DFT results

| Crystal | Space group | Case | Method | Result | measured |
|---|---|---|---|---|---|
| BaMgSi | Cmc2₁ | - | r²SCAN | calculated band gap 0.18 eV | - |
| NaReN₂ | P6₃/mmc | NSP calculation | r²SCAN | E_f -0.49 eV atom⁻¹ | - |
| LiFeTiO₄ | Imma | - | r2SCAN+U | calculated band gap 2.18 eV | - |
| CuTaMoS₄ | Pmma | - | GGA-PBE | magnetic moment per atom 0.00 μB/atom | - |
| Pb₂HgF₆ | P6̄2m | - | r2SCAN+rVV10 | mean atomic volume 14.2 Å3/atom | - |
| Mn₂CoGa | P4/mmm | - | GGA-PBE | mean atomic volume 12.9 Å3/atom | - |
| Na₄CoO₄ | Cmcm | - | r²SCAN | crystallographic density Dx 2.90 g/cm³; energy relative to competing phases 76 meV/atom; cohesive energy per atom 3.71 eV atom⁻¹ | Na4CoO4 (triclinic, P-1): density 2.87 g/cm³ (directly measured, not X-ray density) |
| ThFeAsN | P4/nmm | transition: Néel | PBE linear response, mean field | molecular-field Néel point from a linear-response calculation 445 K | - |
| BiCrO3 | Cmcm | - | r2SCAN+U | largest atomic magnetic moment 2.45 μB; volume magnetization μ0M 0.00 T; magnetic energy difference ΔE = E_other − EFM (lowest-energy other order) -1 meV per magnetic atom | BiCrO3 (C2/c): saturation moment per atom 0.01 μB (in a saturating field, approximate weak net moment of antiferromagnet, below 120 K); BiCrO3 (monoclinic distorted perovskite, C2/c): ordered moment 2.55 μB (powder, for Cr, neutron diffraction) |
| CaNi3Mn4O12 | Im-3 | - | a Pourbaix diagram (r2SCAN, with tabulated energies of ions and oxides) | worst-case fractional loss of atoms except O and H by dissolution or volatilisation at pH 14 for potentials from 0.6 to 1.5 V 62 %; Pilling–Bedworth ratio for the O-containing solids formed at the material's least stable point from 0.6 to 1.5 V at pH 14 0.5; maximum Pourbaix decomposition energy at pH 14 from 0.6 to 1.5 V 0.22 eV atom⁻¹ | - |
| Tl₂AgBSe₄ | P1̄ | - | r2SCAN+rVV10 | crystallographic density Dx 6.89 g/cm³; energy relative to competing phases 48 meV/atom; cohesive energy per atom 3.37 eV atom⁻¹ | - |
| Hg₂Pd₂Se₃S | P1 | - | vdW-DF-cx | E_f -0.23 eV atom⁻¹ | - |